{"compound": "Mg2H3F", "space_group": "#74", "method": "PBEsol", "mean atomic volume [Å^3/atom]": 10.3}
{"compound": "TaMoN", "space_group": "P4/nmm", "method": "PBEsol", "mean atomic volume [Å^3/atom]": 12.2, "experiment": "volume 12.34 Å³/atom (diffraction)"}
{"compound": "CdSe", "space_group": "#194", "method": "MACE-MPA-0 (machine-learned potential)", "mean atomic volume [Å^3/atom]": 23.9, "experiment": "CdSe (P63mc): volume 28.05 Å³/atom (diffraction)"}
{"compound": "WNb2CN2", "space_group": "P-6m2", "method": "r2SCAN", "mean atomic volume [Å^3/atom]": 10.8}
{"compound": "defect chalcopyrite CdGa2S4", "space_group": "#82", "system": "at 3 GPa", "method": "PBEsol", "mean atomic volume [Å^3/atom]": 20.8, "experiment": "CdGa2S4 (I-4) at ambient pressure: volume 22.37 Å³/atom (diffraction)"}
{"compound": "B2 CoAl", "space_group": "Pm-3m", "method": "MACE-MPA-0 (machine-learned potential)", "mean atomic volume [Å^3/atom]": 11.6}
{"compound": "β-Sn", "system": "+1.6% (001) biaxial strain", "method": "PBEsol", "mean atomic volume [Å^3/atom]": 27.3, "experiment": "unstrained Sn (I41/amd): volume 27.05 Å³/atom (diffraction)"}
{"compound": "CdZnS2", "space_group": "#115", "method": "Stillinger-Weber (force field)", "mean atomic volume [Å^3/atom]": 22.2}
{"compound": "BN", "space_group": "#216", "system": "+2% (001) biaxial strain", "method": "SevenNet-l3i5 (machine-learned potential)", "mean atomic volume [Å^3/atom]": 6.1, "experiment": "unstrained BN (F-43m): volume 5.91 Å³/atom (diffraction)"}
{"compound": "zinc-blende BP", "space_group": "#216", "system": "-2.4% (001) biaxial strain", "method": "PBEsol", "mean atomic volume [Å^3/atom]": 11.1, "experiment": "unstrained BP (F-43m): volume 11.77 Å³/atom (diffraction)"}
{"compound": "face-centered cubic Pb", "method": "r²SCAN+rVV10", "mean atomic volume [Å^3/atom]": 30.5, "experiment": "volume 30.32 Å³/atom (diffraction)"}
{"compound": "AgCu2Sb", "space_group": "#187", "method": "r2SCAN", "mean atomic volume [Å^3/atom]": 17.8}
{"compound": "EuGe2-type CaSi2", "method": "vdW-DF-C09", "mean atomic volume [Å^3/atom]": 21.2, "experiment": "volume 22.25 Å³/atom (diffraction)"}
{"compound": "InAlO3", "space_group": "#160", "system": "-1.5% (0001) biaxial strain", "method": "rSCAN", "mean atomic volume [Å^3/atom]": 10.6}
{"compound": "In2AlP2As", "space_group": "#119", "method": "PBEsol", "mean atomic volume [Å^3/atom]": 24.4}
{"compound": "CaCN2", "space_group": "#166", "system": "-0.8% (0001) biaxial strain", "method": "PBE", "mean atomic volume [Å^3/atom]": 14.7, "experiment": "unstrained CaCN2 (R-3m): volume 14.54 Å³/atom (diffraction)"}